Calculated properties

r²SCAN predicts that NbWAl₁₀ (#149) has an a-axis length of 4.907 Å and a c-axis lattice parameter of 8.919 Å. PBE+D3(BJ) predicts that Br substituting for Se in Se (P3121) (3.7% Br) has an a-axis length of 4.027 Å, a c-axis lattice parameter of 5.205 Å, a ⟨dNN⟩ (dopant site, 2-fold coordination) of 2.706 Å and a volume change per atom of 0.726 %. PBE+D3(BJ) gives Bi₂Sb₂Se₃Te₃ (#2) an a-axis length of 4.215 Å, a b lattice parameter of 7.304 Å and a c-axis lattice parameter of 9.988 Å. GGA-PBEsol gives the point defect Zn_Ga in Pd₅GaAs (#123) (1-in-4 replacement) an a-axis length of 3.934 Å, a c-axis lattice parameter of 6.831 Å, a ⟨dNN⟩ (dopant site, 12-fold coordination) of 2.756 Å and a volume change per atom of -0.040 %. GGA-PBEsol predicts that Pd₂InSb (#123) has an a-axis length of 4.652 Å and a c-axis lattice parameter of 3.341 Å. GGA-PBEsol gives K₄ZnPAs (#8) an a-axis length of 9.758 Å, a b lattice parameter of 5.634 Å, a c-axis lattice parameter of 9.359 Å, a volumetric mass density of 2.256 g cm⁻³, an average distance from each atom to its closest neighbor of 2.846 Å and a mean nearest-neighbour (NN) distance of zinc for a coordination number of 2 of 2.244 Å. GGA-PBEsol predicts that ordered Hf₀.₂Zr₀.₈N (#87) has an a-axis length of 7.183 Å, a c-axis lattice parameter of 4.536 Å, a volumetric mass density of 8.703 g cm⁻³, an average distance from each atom to its closest neighbor of 2.253 Å and a shortest nearest-neighbor distance of 2.238 Å. GGA-PBEsol gives the point defect Sb_Cd in CdTe (1-in-16 replacement) an a-axis length of 6.534 Å, a ⟨dNN⟩ (dopant site, 4-fold coordination) of 3.009 Å and a volume change per atom of 2.086 %. GGA-PBE predicts that NiSi2 (Fm-3m) has an a-axis length of 5.445 Å. Measurements on it find a = 5.416 Å (cubic). GGA-PBEsol gives HfN (P63/mmc) an a-axis length of 3.124 Å, a c-axis lattice parameter of 5.387 Å, a volumetric mass density of 14.04 g cm⁻³, an average distance from each atom to its closest neighbor of 2.251 Å and a shortest nearest-neighbor distance of 2.251 Å. In the lab, HfN (Fm-3m) shows a density of 14 g/cm³ (theoretical density). GGA-PBEsol gives the point defect Bi_Cd (site 2 of 2) in MgCd₂ZnSe₄ (#1) (1-in-8 replacement) an a-axis length of 4.214 Å, a b lattice parameter of 7.354 Å, a c-axis lattice parameter of 7.272 Å, a ⟨dNN⟩ (dopant site, 4-fold coordination) of 2.868 Å and a volume change per atom of 1.698 %. GGA-PBEsol gives Pt2Mo-type VNi₂ an a-axis length of 2.495 Å, a b lattice parameter of 3.521 Å, a c-axis lattice parameter of 7.503 Å, a volumetric mass density of 8.479 g cm⁻³, an average distance from each atom to its closest neighbor of 2.487 Å and a shortest nearest-neighbor distance of 2.485 Å. Experimentally, VNi2 (Immm) has a = 2.559, b = 3.549, c = 7.641 Å (diffraction, on the paper's own axes). GGA-PBE predicts that ZrN (#63) (+2.25% biaxial strain in the (101̄0) plane) has an a-axis length of 3.266 Å, a b lattice parameter of 5.465 Å and a c-axis lattice parameter of 5.619 Å. GGA-PBEsol gives the point defect In_Si (3-fold site) in Si₂CGe (#31) (6.25% In substitution) an a-axis length of 3.417 Å, a b lattice parameter of 7.160 Å, a c-axis lattice parameter of 4.976 Å, a ⟨dNN⟩ (dopant site, 3-fold coordination) of 2.243 Å and a volume change per atom of 2.882 %. GGA-PBEsol predicts that the point defect P_Si (site 5 of 5) in ordered Sn₀.₃₇₅Si₀.₆₂₅ (#156) (20% P substitution) has an a-axis length of 4.138 Å, a c-axis lattice parameter of 13.31 Å, a ⟨dNN⟩ (dopant site, 4-fold coordination) of 2.444 Å and a volume change per atom of -0.459 %. PBE+D3(BJ) gives the point defect Mg_Sb in Sb₂Se₂Te (#166) (12.5% Mg substitution) an a-axis length of 4.060 Å, a c-axis lattice parameter of 28.52 Å, a ⟨dNN⟩ (dopant site, 6-fold coordination) of 2.873 Å and a volume change per atom of -2.514 %. GGA-PBEsol gives the point defect Zn_Al in TiNbAlC (#164) (12.5% Zn substitution) an a-axis length of 3.065 Å, a c-axis lattice parameter of 13.76 Å, a ⟨dNN⟩ (dopant site, 12-fold coordination) of 2.964 Å and a volume change per atom of 0.012 %. r²SCAN gives Zn6S2SeTe3 (P3m1) an a-axis length of 4.101 Å and a c-axis lattice parameter of 20.19 Å. r²SCAN gives Cd (I4/mmm) an a-axis length of 3.905 Å, a c-axis lattice parameter of 2.917 Å, a volumetric mass density of 8.391 g cm⁻³, an average distance from each atom to its closest neighbor of 2.917 Å and a shortest nearest-neighbor distance of 2.917 Å. When Cd (γ) is measured, the density is 8650 kg/m³. GGA-PBEsol gives the point defect Pt_Pd in MnFePdSi (#216) (12.5% Pt substitution) an a-axis length of 5.813 Å, a ⟨dNN⟩ (dopant site, 8-fold coordination) of 2.525 Å and a volume change per atom of 0.167 %. GGA-PBE predicts that cubic BAs has an a-axis length of 4.820 Å. In experiments on BAs (F-43m), a = 4.777 Å. GGA-PBEsol gives A15 Cr₃Pt (#223) an a-axis length of 4.614 Å. In experiments on it, a = 4.706 Å (diffraction). r²SCAN predicts that the point defect In_Sn (next to 3 Si and 1 Sn) in ordered Sn₀.₄Si₀.₆ (#12) (25% In substitution) has an a-axis length of 21.57 Å, a b lattice parameter of 4.063 Å, a c-axis lattice parameter of 6.009 Å, a ⟨dNN⟩ (dopant site, 4-fold coordination) of 2.665 Å and a volume change per atom of -0.132 %. GGA-PBE gives the point defect Pb_In in wurtzite InSb (5.56% Pb substitution) an a-axis length of 4.710 Å, a c-axis lattice parameter of 7.694 Å, a ⟨dNN⟩ (dopant site, 4-fold coordination) of 3.004 Å and a volume change per atom of 1.200 %.